Computed values

HSE06@PBE predicts that a 2D slab of MoO$_3$ has a calculated smallest direct gap of 4.152 eV.

HSE06@PBE gives a sheet of HfZrS2Se2 (-1% biaxial strain in its plane) a calculated smallest direct gap of 1.448 eV.

HSE06@PBE gives SiGe5N8 (space group Pm) (-3% biaxial strain in the (001) plane) a calculated smallest direct gap of 4.257 eV.

DFT-HSE06 predicts that GeSc$_2$SeTe$_3$ (space group Imm2, orthorhombic) (under 1.5 GPa pressure) has a calculated smallest direct gap of 0.826 eV.

PBE+D3 predicts that Rb$_6$GaAlO$_6$ (space group Cm, monoclinic) ((001) plane strained biaxially by -3.6%) has a calculated smallest direct gap of 2.558 eV.

DFT-r2SCAN predicts that K2In2IClBr2 (space group P4mm) has a calculated smallest direct gap of 2.901 eV.

GLLB-SC gives HfZrGe$_2$O$_8$ (space group Pmm2, orthorhombic) (under 2 GPa pressure) a calculated smallest direct gap of 2.751 eV.

DFT-PBEsol predicts that 4H-SiC (uniaxial [11$\bar{2}$0] strain of +2%) has a calculated smallest direct gap of 3.205 eV. When unstrained SiC (3C, F-43m) is measured, the smallest direct gap is 6.0 eV (298 K).

DFT (LDA) predicts that B$_2$CS (space group R3m, rhombohedral) ((11$\bar{2}$0) plane strained biaxially by +2.4%) has a calculated smallest direct gap of 2.530 eV.

DFT (LDA) gives SrH2 (space group P42/mnm) a calculated smallest direct gap of 1.977 eV.

PBE+D3(BJ) gives Al3B5N8 (space group Pm) a calculated smallest direct gap of 2.728 eV.

HSE06@PBE gives La$_2$S$_2$Te (space group I4/mmm, tetragonal) (under 2 GPa pressure) a calculated smallest direct gap of 1.939 eV.

DFT-PBEsol gives K$_2$TaNbO$_6$ (space group R3m, rhombohedral) a calculated smallest direct gap of 1.971 eV.

DFT-HSE06 predicts that a 2D slab of InScSTe$_2$ (in-plane strain: +2%, biaxial) has a calculated smallest direct gap of 1.860 eV.

mBJ predicts that Mg$_2$CdZnSe$_4$ (space group R$\bar{3}$m, rhombohedral) has a calculated smallest direct gap of 1.848 eV.

DFT-r2SCAN predicts that InGaAsSb (space group P3m1) (remark: doubtful: the gap is so narrow that the bands may be crossed or inverted) has a calculated smallest direct gap of 0.116 eV.

HSE03 predicts that AlNbO$_4$ (space group Pnc2, orthorhombic) (-2.25% biaxial (100) strain at constant perpendicular cell length) has a calculated smallest direct gap of 4.694 eV.

LAK predicts that Y3Sc4N7 (space group Cm) has a calculated smallest direct gap of 1.280 eV.

GW (G0W0@PBE) gives α-cristobalite-like CO$_2$ ((001) plane strained biaxially by -2.4%) a calculated smallest direct gap of 9.870 eV.

DFT-PBE gives Ba2TiZrO6 (space group P4/mmm) (on the lattice of Pb2TiZrO6) a calculated smallest direct gap of 2.413 eV.

SCAN predicts that SrPbSn2O6 (space group P4/mmm) has a calculated smallest direct gap of 3.069 eV.

vdW-DF-cx predicts that ordered W$_{0.25}$Mo$_{0.75}$O$_3$ (space group Pm, monoclinic) (uniaxial [100] strain of -0.75%) has a calculated smallest direct gap of 2.081 eV.

LDA (VWN) predicts that ScYN2 (space group P3m1) (at 3 GPa) has a calculated smallest direct gap of 1.921 eV.

DFT-HSE06 gives MgO (space group P4$_2$/mnm, tetragonal) a calculated smallest direct gap of 5.270 eV. In experiments on MgO (Fm-3m), the band gap is 7.8 eV.

DFT-HSE06 predicts that y-Y$_2$Si$_2$O$_7$ has a calculated smallest direct gap of 7.185 eV.

GW (G0W0@PBE) gives LiCuBr$_2$ (space group P$\bar{4}$m2, tetragonal) ((001) plane strained biaxially by +1.5%) a calculated smallest direct gap of 3.085 eV.

DFT-PBE gives LuScTa$_2$O$_8$ (space group C2, monoclinic) ((001) plane strained biaxially by -1%) a calculated smallest direct gap of 3.943 eV.

DFT-HSE06 gives a 2D slab of ordered WSe$_{1.5}$S$_{0.5}$ (in-plane strain: +2%, biaxial) a calculated smallest direct gap of 1.985 eV.

HSE06@PBE predicts that Mg$_2$In$_2$O$_5$ (space group P6$_3$/mmc, hexagonal) has a calculated smallest direct gap of 2.964 eV.

DFT-HSE06 predicts that GeO2 (space group R32) has a calculated smallest direct gap of 5.056 eV. In experiments on GeO2 (rutile, P42/mnm), the band gap is 4.68 eV (10 K, optical absorption).

WC predicts that α-NaFeO2-type KBiS$_2$ has a calculated smallest direct gap of 1.657 eV. Experimentally, KBiS2 (alloy, Fm-3m) has a band gap of 1.23 eV (diffuse reflectance).

DFT-PBE predicts that SrPbTi$_2$O$_6$ (space group Fm$\bar{3}$m, cubic) (uniaxial [111] strain of -0.75%) has a calculated smallest direct gap of 1.868 eV.